SevenNet-0 (machine-learned potential) run on Ag2TaNbO6 (R-3, rhombohedral) finished: stiffness matrix element C44 = 49.24 GPa, isotropic Poisson ratio (VRH) = 0.354, longitudinal sound velocity v_l (polycrystalline) = 5.529 km/s, v_t (polycrystal) = 2.629 km/s, Debye temperature from elastic constants = 378.7 K
PET-OMat-S (machine-learned potential) run on AgGaSeTe (P3m1, trigonal) (remark: doubtful: it includes the strain energy of another functional's geometry) finished: formation enthalpy = -0.1 eV per atom
PET-OMAD-S (machine-learned potential) run on LaSc2N3 (P-3m1, trigonal) (remark: without LO-TO splitting) finished: highest Γ-point phonon frequency = 591 cm^-1
PBEsol run on Ta3VS10 (P-4) finished: volume per atom = 22 Å³ per atom
GW (G0W0@PBE) run on AlN, +1.2% strain applied along the [0001] axis finished: computed minimum vertical band gap = 5.654 eV [experimental value: unstrained AlN (wurtzite, P63mc): band gap 6.2 eV (298 K)]
LDA run on γ′-AlNi3, lattice parameters set to MnNi3 values finished: N(E) within ~0.2 eV of E_F = 1.131 states/eV per atom, highest spin moment of any atom = 0.000 Bohr magnetons [experimental value: unstrained AlNi3 (cubic Cu3Au type (L1_2), Pm-3m): ordered moment 0.075 μB (for Ni, magnetisation)]
PBE run on Pb2SnTiO6 (P4/mmm, tetragonal) (remark: doubtful) finished: average electron effective mass = 0.75 m₀
PBE run on Sn2GePb (P-4m2, tetragonal) finished: formation enthalpy = 0.1 eV per atom
PBEsol run on Sn4S5Se2Te (Cm, monoclinic) finished: formation enthalpy = -0.3 eV per atom
PBEsol run on V3As2Se3 (P-62m, hexagonal) (remark: not the ground state) finished: a-axis lattice constant = 7.011 angstrom, c-axis length = 3.200 angstrom, crystal density = 6.578 g/cm^3, average distance from each atom to its closest neighbor = 2.480 angstrom, smallest first-neighbour distance of vanadium = 2.414 angstrom, longest V bond length in the first coordination shell = 2.680 angstrom
rVV10 run on AuInSeTe (R3m, rhombohedral), +0.8% strain applied along the [0001] axis finished: N(E) within ~0.2 eV of E_F = 0.256 states/eV per atom, mean carrier speed at the Fermi energy = 4.299 10⁵ m/s
r²SCAN run on CdZnIn4O8 (F-43m, cubic), uniaxial strain ∥ [001]: +1.5%, transverse dimensions constant finished: average distance from each atom to its closest neighbor = 2.141 angstrom, smallest first-neighbour distance of cadmium = 2.187 angstrom, longest Cd bond length in the first coordination shell = 2.187 angstrom
GW (G0W0@PBE) run on zinc-blende AlP finished: computed minimum vertical band gap = 4.131 eV [experimental value: smallest direct gap 3.62 eV (zincblende, 298 K)]
PBE run on rock-salt LaP finished: longitudinal sound velocity v_l (polycrystalline) = 5.094 km/s, v_t (polycrystal) = 2.962 km/s, Debye temperature from elastic constants = 323.5 K
HSE06 run on SnSi4C5 (P3m1), -2% uniaxial strain along [1-100] finished: computed band-gap energy = 1.2 eV
vdW-DF-cx run on Sr2ZrSnO6 (Pmm2, orthorhombic) (remark: doubtful: it includes the strain energy of another functional's geometry) finished: formation enthalpy = -3.0 eV per atom
PBE run on TaWCN (Cm, monoclinic), +4.5% strain applied along the [010] axis finished: DOS at the Fermi level = 0.094 states/eV per atom
PBEsol run on Zn2PBr, two-dimensional crystal, uniaxial strain of +1.5% parallel to the shortest primitive vector (remark: doubtful) finished: electron affinity = 4.1 eV
PBE run on TaWAl2N4 (P3m1, trigonal) (remark: doubtful: it includes the strain energy of another functional's geometry) finished: formation enthalpy = -0.8 eV per atom
Stillinger-Weber (force field) run on Zn2SSe (P3m1), +4.5% uniaxial strain along [11-20] finished: volume per atom = 22 Å³ per atom
HSE06@PBE run on CuPt-ordered Ga0.5Al0.5As finished: computed minimum vertical band gap = 1.372 eV
r²SCAN run on WTaRh3Al7 (P312, trigonal) finished: volume per atom = 15 Å³ per atom
MACE-MPA-0 (machine-learned potential) run on NbN (I4_1md, tetragonal) finished: stiffness matrix element C44 = 157.8 GPa, isotropic Poisson ratio (VRH) = 0.302, longitudinal sound velocity v_l (polycrystalline) = 8.408 km/s, v_t (polycrystal) = 4.477 km/s, Debye temperature from elastic constants = 669.6 K [experimental value: NbN (hexagonal epsilon-NbN, P63/mmc): Poisson's ratio 0.272 (ceramic, 300 K, ultrasonic interferometry), longitudinal speed of sound 8.77 km/s (ceramic, 300 K, ultrasonic interferometry), transverse speed of sound 4.91 km/s (ceramic, 300 K, ultrasonic interferometry), Debye temperature 738 K (ceramic, 300 K, from elastic constants, ultrasonic interferometry)]
GFN1-xTB (tight binding) run on GeBi2Te4 (R-3m, rhombohedral), -3% biaxial strain parallel to (0001) (remark: without LO-TO splitting) finished: highest Γ-point phonon frequency = 193 cm^-1 [experimental value: unstrained GeBi2Te4 (R-3m): highest zone-centre phonon 159.8 cm⁻¹ (single crystal, 4 K, Raman scattering)]